Computed values

At the DFT (PBEsol) level, BaPbTi2O6 [Amm2] (at 3 GPa) shows a volume per atom of 12.3 Å³ per atom. At the GFN1-xTB (tight binding) level, Ge3Si7 [Cm] shows a lowest zone-centre optic mode frequency (negative when imaginary) of 77.90 cm^-1. At the PET-OMat-S (machine-learned potential) level, K3TeF [Pm-3m] (biaxial ε_∥ = +1.2%, (001) plane) shows a volume per atom of 30.8 Å³ per atom. As measured, unstrained CrSb (B8_1 (NiAs type), P63/mmc) has an ordered moment of 2.7 μB (for Cr, given as 2S, below Neel point, neutron diffraction). At the DFT-LDA level, NiAs-type CrSb (uniaxially strained by -1% along [11-20]) shows an electronic DOS in a window of about ±0.2 eV centered on the Fermi energy of 0.583 states/eV per atom, a mean magnitude of the group velocity on the Fermi surface of 4.572 10⁵ m/s, a spin polarization around the Fermi energy of 29.56 % and a highest spin magnetic moment among all atomic sites of 2.979 μ_B. According to revPBE+D3(BJ), SiS2 [P21/c] ((100) biaxial strain, ε_∥ = +1.5%, ε_⊥ = 0) has a computed bandgap of 2.69 eV. In the lab, TaS2 (P63/mmc) shows a formation enthalpy of -354 kJ/mol (powder, Kubaschewski's thermochemical tables). According to PBE+D3(BJ), 2H-TaS2 [P63/mmc] has a ΔH_f of -1.17 eV/atom. When BaB6 (Pm-3m) is measured, the volume is 11.11 Å³/atom (diffraction). At the DFT (PBEsol) level, BaB6 [Pm-3m] shows a volume per atom of 11.0 Å³ per atom. According to revPBE, NiAs-type MgTe [P63/mmc] has a lowest zone-centre optic mode frequency (negative when imaginary) of 87.29 cm^-1, an average ε_∞ of 8.831 and a mean long-wavelength refractive index of 2.972.